Calculated properties

[HSE06+D3(BJ)] Hg2TeBr3 (space group #14), neutral Li interstitial defect, 24-atom cell: theoretical largest eigenvalue gap in the neighborhood of the Fermi level = 1.168 eV, theoretical energy separation between the highest filled and lowest empty states = 1.044 eV, total spin magnetic moment of the cell = 1 Bohr magnetons, largest on-site spin moment = 0.312 Bohr magnetons [experiment: undoped Hg2TeBr3 (P21/c): band gap = 2.03 eV (optical absorption edge)]
[HSE06] Ga2Pt7Ba3 (space group #12), (1 0 0) surface, 13.8 Å film: electron work function = 3.29 eV
[r2SCAN+rVV10] ordered Sn0.5Ge0.25Si0.25 (space group #11), (0 0 1) surface, 20.9 Å film, hydrogen-capped: EA = 4.06 eV
[PET-OMat-S (machine-learned potential)] Al6Rh3Co2Pt (space group #65): atomic volume = 13.1 Å³ per atom
[r²SCAN] MoCs2Br6 (space group #225), In on the Mo site, 1 in 4: energy of substitution = -0.60 eV
[PBEsol] α-PbO2-type tin dioxide, Be on the Sn site, 1 in 8: energy of substitution = 3.57 eV
[HISS] MoTa5 (space group #65), (0 1 0) surface, 13.8 Å film (remark: doubtful: it includes the strain energy of another functional's geometry): surface energy = 2.98 J m⁻²
[PET-OMAD-S+D3(BJ) (machine-learned potential)] D019 trititanium aluminide, As on the Ti site, 1 in 18: energy of substitution = -0.99 eV
[HSE06] HfCoNiGa (space group F-43m): total magnetic moment per atom = 0.50 μB/atom
[LDA] ordered Ge0.9Si0.1 (space group #8), Ga on the Ge site (site 4 of 9), 1 in 45: theoretical largest eigenvalue gap in the neighborhood of the Fermi level = 0.217 eV, theoretical energy separation between the highest filled and lowest empty states = 0.000 eV
[PBEsol] Ag2Pt7La3 (space group #12), neutral missing La atom (16-fold site), 36-atom cell: mean density of states in a window of roughly ±0.4 eV centred on EF = 0.558 states/eV per atom
[PBEsol] FeMn4Ta5 (space group #123), (1 0 1) surface, 8.9 Å film (remark: doubtful): mean density of states in a window of roughly ±0.2 eV centred on EF = 0.772 states/eV per atom, spin polarization around the Fermi energy = -13.01 %, largest on-site spin moment = 3.369 Bohr magnetons
[mBEEF] ZnPd2CoSc4 (space group #166), (10-10) surface, 5.3 Å film: electron work function = 3.43 eV
[HSE06+D3] AlGaS3 (space group #36): theoretical smallest direct gap = 3.765 eV, hole effective mass (harmonic mean over directions) = 1.308 mₑ
[PBEsol] NbRhP (space group Pnma), neutral P vacancy, 24-atom cell, from the pure elements: E_form = 3.28 eV
[r2SCAN+rVV10] Sc2AuAg3 (space group P4mm), Cd substituting for Ag (next to 5 Ag and 5 Sc), 1 in 12: energy of substitution = 0.02 eV